BrCdHgS in Cmmm by DFT-HSE06 -> volume 28.6 Å³/atom
indium antimonide by vdW-DF-cx -> TO phonon frequency at Γ 172 cm-1; vs experiment: zone-centre TO phonon 22.6 meV (300 K)
C14 ScFe2 in P63/mmc by BLYP -> magnetization M 0.90 Bohr magnetons per atom; vs experiment: net moment 0.773 μB/atom (at 4 K, from magnetisation isotherms, on a powder)
rock-salt cobalt(II) oxide by PBE0 -> enthalpy of formation -1.47 eV atom⁻¹; vs experiment: formation enthalpy -239.07 kJ/mol (298 K)
cadmium chromium selenide spinel by B3LYP -> incompressibility 65 GPa; vs experiment: bulk modulus 81 GPa (powder, 300 K, synchrotron XRD in helium)
orthorhombic samarium aluminate by r²SCAN+D4 -> static dielectric constant ε_0 18.9; vs experiment: static permittivity 19
cubic barium zirconate in Pm3̄m by revPBE -> volume 15.4 Å³/atom; vs experiment: volume 14.73 Å³/atom (diffraction)
potassium iodide in Fm3̄m by DFT-r2SCAN -> NAC-corrected ω_max at Γ 137 cm-1, LO phonon frequency at Γ 137 cm-1; vs experiment: zone-centre LO phonon 139 cm⁻¹ (rock-salt, single crystal, from assignment of second-order Raman spectra)
cotunnite-type barium bromide by B3LYP -> enthalpy of formation -2.52 eV atom⁻¹; vs experiment: formation enthalpy -180.4 kcal/mol (298 K)
thallium lead iodide in Cmcm by PBE0 -> volume 42.9 Å³/atom; vs experiment: volume 40.81 Å³/atom (diffraction)
CuMnO₂ in C2/m by r²SCAN+rVV10 -> incompressibility 136 GPa; vs experiment: bulk modulus 116 GPa (monoclinic distorted delafossite, powder, synchrotron XRD in diamond anvil cell)
antifluorite Mg2Sn in Fm-3m by vdW-DF-cx -> shear modulus (isotropic average) 30.7 GPa, polycrystalline Young's modulus E 74.2 GPa, isotropic Poisson's ratio 0.209, single-crystal elastic constant C11 77.7 GPa, single-crystal elastic constant C12 25.0 GPa, single-crystal elastic constant C13 25.0 GPa; vs experiment: shear modulus 34.2 GPa (Voigt average from measured stiffnesses), C11 82 GPa, C12 20.8 GPa (sound velocities)
Cs₂O₁₂TeW₃ in P6₃ by optB86b-vdW -> single-crystal elastic constant C33 53.6 GPa, single-crystal elastic constant C44 22.7 GPa, single-crystal elastic constant C66 49.9 GPa
O₂₉W₁₀ in P2/m by DFT (LDA) -> enthalpy of formation -2.48 eV atom⁻¹; vs experiment: formation enthalpy -16200 kJ/mol for W20O58 (monoclinic)
cesium tetrachlorocuprate in Pnma by r²SCAN+rVV10, Reuss's bound at 300 K -> incompressibility 14 GPa; vs experiment: bulk modulus 15 GPa
NaBH4 in P42/nmc by revPBE (remark: in the model cell's axes, which needn't be the real crystal's) -> single-crystal elastic constant C11 27.8 GPa, single-crystal elastic constant C12 3.3 GPa, single-crystal elastic constant C13 11.2 GPa, single-crystal elastic constant C33 30.1 GPa, single-crystal elastic constant C44 8.5 GPa, single-crystal elastic constant C66 2.9 GPa
PrScO3 in Pnma by revPBE+D3 -> cell parameter a 5.812 Å, unit cell dimension b 8.051 Å, c lattice constant 5.612 Å; vs experiment: a = 5.78, b = 8.025, c = 5.608 Å (diffraction, on the paper's own axes)
palmierite-type strontium phosphate by rVV10 -> volume 13.1 Å³/atom; vs experiment: volume 12.76 Å³/atom (diffraction)
AlC₃Ta₄ MAX phase by B3LYP (remark: without LO-TO splitting) -> maximum zone-center phonon frequency (no LO-TO splitting) 697 cm-1; vs experiment: highest zone-centre phonon 685 cm⁻¹ (α, highest Raman-active mode, E1g, Raman spectroscopy)
AlO(OH) in Pmn21 by HSE06+D3 -> shear modulus (isotropic average) 155 GPa, polycrystalline Young's modulus E 364 GPa, isotropic Poisson's ratio 0.171, single-crystal elastic constant C11 450 GPa, single-crystal elastic constant C12 76.4 GPa, single-crystal elastic constant C13 104 GPa; vs experiment: shear modulus 145.2 GPa (single crystal, Brillouin scattering)
thallium gallium telluride in I4/mcm by OFR2 -> enthalpy of formation -0.40 eV atom⁻¹
α-zinc phosphide in P4₂/nmc by optB88-vdW -> volume 18.9 Å³/atom; vs experiment: volume 18.59 Å³/atom (diffraction)
chalcopyrite zinc germanium arsenide in I4̄2d by LAK -> enthalpy of formation -0.25 eV atom⁻¹; vs experiment: formation enthalpy -73.2 kJ/mol, or -0.19 eV/atom
CdI2-type germanium diiodide in P3̄m1, structure from r2SCAN with the rVV10 vdW correction by HSE06 with spin-orbit coupling -> calculated direct band gap 2.43 eV; vs experiment: band gap 2.59 eV (optical measurement)